Calculated properties

monoclinic Be₂Si₂PBi₃ (C2) by hybrid DFT (HSE06) → enthalpy of formation 0.14 eV/atom
trigonal ordered Ga₀.₇₅Al₀.₂₅P₀.₂₅As₀.₇₅ (P3m1) by DFT (r2SCAN) → lowest zone-center optical phonon frequency (negative if imaginary) 53.06 cm^-1
SrHOI (P63mc) by SCAN+rVV10 → cell volume per atom 22.4 Å^3/atom
orthorhombic aluminum niobate (Pnc2) by SevenNet-0 (machine-learned potential) → cell volume per atom 10.5 Å^3/atom
SrHgSi (P63/mmc) by PET-OMat-S (machine-learned potential) (remark: without LO-TO splitting) → highest phonon wavenumber at q = 0 (without LO–TO splitting) 254 cm^-1
rhombohedral GeBi₂S₂Te₂ (R3m) by vdW-DF3-opt1 (remark: without LO-TO splitting) → highest phonon wavenumber at q = 0 (without LO–TO splitting) 235 cm^-1
monoclinic Ca₂WSe₅ (C2) by PET-OMAD-S (machine-learned potential) → lowest zone-center optical phonon frequency (negative if imaginary) 35.54 cm^-1
monoclinic AuCuGa₂TeSe₃ (Cm) by hybrid DFT (HSE06) → energy of mixing ΔE_mix (reference states: AuCuGa₂Te₄ and AuCuGa₂Se₄, both in space group I4̄2m) 10.98 meV/atom
tetragonal Ta₄NiCo (I422), [001] axis strained uniaxially by +0.5% by hybrid DFT (HSE06) → calculated energy gap 0.00 eV
tetragonal Al₃NP₂ (P4̄m2) by hybrid DFT (HSE06) → calculated energy gap 1.18 eV
tetragonal cesium lead bromide (I4/mcm) by SG4 → cell volume per atom 39.9 Å^3/atom [expt.: CsPbBr3 (Pnma): volume 39.66 Å³/atom (293 K, diffraction)]
trigonal ordered TlGaS₁.₅Te₀.₅ (P3m1), 0.5 GPa by GW (G0W0@PBE) → calculated energy gap 0.31 eV